First-principles data

crystal	symmetry	system	functional	remark	result	experiment
AgCuHgGeS4	I-4	Li-on-Hg substitution, at the chemical potential limit most favorable to the defect	r2SCAN with HSE06 band edges	-	energy of defect formation with the Fermi level at the gap centre 0.40 eV	-
4H-silicon carbide	-	Ba-on-Si substitution, crystallographic site 2a located at 0, 0, 0	DFT-HSE06	-	(2-/-) charge transition level above the VBM 1.92 eV; (2-/-) charge transition level below the CBM 1.22 eV	-
Mg2CdTe3	Cc	Cd on the Te site, crystallographic site 4a located at 0.37, 0.09, 0.12	r2SCAN+rVV10 with HSE06 band edges	-	N_unpaired (q = +2) 0.00; N_unpaired (q = +1) 1; N_unpaired (q = 0) 0.00; N_unpaired (q = -1) 1	-
zircon-type hafnium silicate	-	Si–vacancy defect pair (Si_Hf–Va_O)	PBE0	-	E_bind (positive if bound) for Si_Hf (q = 0) + Va_O (q = +2) -> (Si_Hf–Va_O) (q = +2) 1.31 eV; E_bind (positive if bound) for Si_Hf (q = 0) + Va_O (q = 0) -> (Si_Hf–Va_O) (q = 0) 0.43 eV; E_bind (positive if bound) for Si_Hf (q = -1) + Va_O (q = 0) -> (Si_Hf–Va_O) (q = -1) 0.79 eV; E_bind (positive if bound) for Si_Hf (q = -2) + Va_O (q = 0) -> (Si_Hf–Va_O) (q = -2) 0.99 eV	-
Sr2ZnGe2O7	P-421m	Ge and Zn on each other's sites, charge: 0	DFT-r2SCAN	-	defect formation energy E_form of a closely spaced antisite pair 1.50 eV	-
Sc3HfCo4(010)	Pmmm	terminated by Sc2Co2 over ScHfCo2	DFT-r2SCAN	-	work function φ 4.09 eV	-
Sr3Cu2O5(110)	Immm	terminated by 2 O over Sr3Cu2O3, from the bulk band edges	DFT-HSE06	-	electron affinity (EA) 3.12 eV	-
ScZr2N2	Immm	(011) surface, ending in Zr over N	DFT-r2SCAN	-	mean of the two principal surface stresses (tension positive) 2.3 N/m	-
ZrCoSi	Pnma	neutral vacant Co site, at the Co-rich extreme	DFT-r2SCAN	-	formation energy before geometry optimization 2.04 eV; change in total magnetic moment -1.4 Bohr magnetons	-
Na2BeSiO4	P21/c	Li-on-Be substitution	r2SCAN with HSE06 band edges	further charges may be stable	photoluminescence linewidth at 300 K for recombination of a conduction-band electron with the defect in charge state 0 0.82 eV	-
rhombohedral alite (tricalcium silicate)	-	-	DFT-r2SCAN	-	volume per atom 13.6 Å³/atom	volume 13.10 Å³/atom (diffraction)
filled skutterudite Co4SnSb12(110)	-	terminated by 2 Sb over Co2Sb2	DFT-r2SCAN	-	work function φ 4.68 eV	-
NiBi	Cmcm	dilute Sn solute	DFT-r2SCAN	it replaces Bi; with a chemical potential of 0.0 eV for the replaced atom	solution enthalpy referenced to the pure solute element -0.37 eV	-
ordered CdSnSb0.5P1.5	C2	Ni-on-Sn substitution, at the chemical potential limit most favorable to the defect	r2SCAN+rVV10 with HSE06 band edges	-	energy of defect formation with the Fermi level at the gap centre 2.09 eV	-
BaSc2Si3O10	P21/m	N-on-O substitution, crystallographic site 4f, (x, y, z) = (0.46, 0.14, 0.17)	r2SCAN with HSE06 band edges	further charges may be stable	photoluminescence linewidth at 300 K for recombination of a conduction-band electron with the defect in charge state 0 0.82 eV	-
aluminum vanadate (AlVO4)	P-1	F-on-O substitution, Wyck. 2i, x/a = 0.25, y/b = 0.8, z/c = 0.53	r2SCAN with HSE06 band edges	further charges may be stable	(0/+) charge transition level above the VBM 2.81 eV; (0/+) charge transition level below the CBM 1.90 eV	-
zinc-blende magnesium selenide	-	interstitial Se	r2SCAN+rVV10 with HSE06 band edges	-	photoluminescence linewidth at 300 K for recombination of a conduction-band electron with the defect in charge state +1 0.37 eV	-
Ca8AsP3I4	R-3m	I on the P site, at the chemical potential limit most favorable to the defect	r2SCAN+rVV10 with HSE06 band edges	further charges may be stable	energy of defect formation with the Fermi level at the gap centre -0.58 eV	-
chalcopyrite cadmium germanium phosphide	-	interstitial P, at the chemical potential limit most favorable to the defect	r2SCAN with HSE06 band edges	-	energy of defect formation with the Fermi level at the gap centre 2.70 eV	-
Ba5Cr5O14	P-3m1	(10-10) surface, ending in Ba2CrO2 over O	DFT-r2SCAN	-	atom-projected moment m of the Cr atoms closest to the surface 1.42 Bohr magnetons	-
Ga0.375In0.625Se	P63/mmc	random solid solution	r2SCAN+rVV10	-	ΔH_f -0.65 eV atom⁻¹	-
K3Nb3O6(BO3)2	P-62m	(10-11) surface, ending in half a plane of NbO over K, from the bulk band edges	DFT-r2SCAN	-	electron affinity (EA) 3.17 eV	-
In6TeO12	R-3	N-on-O substitution, Wyckoff site 18f, x = 0.03, y = 0.18, z = 0.88	r2SCAN with HSE06 band edges	-	300 K emission peak width (FWHM) for capture of a VBM hole by the -1 charge state 0.58 eV	-
Ba2PtZrO6	Fm-3m	K-on-Ba substitution, at the chemical potential limit most favorable to the defect	r2SCAN with HSE06 band edges	further charges may be stable	formation energy at the VBM for charge state -1 1.42 eV	-